## SrRuGe3 [I4mm]
OFR2 results
computed band gap: 0.00 eV

## K₂AlF₅ [P4/mmm, tetragonal]
SG4 results
volume: 16.5 Å³ per atom
experimental value: volume 16.45 Å³/atom (diffraction)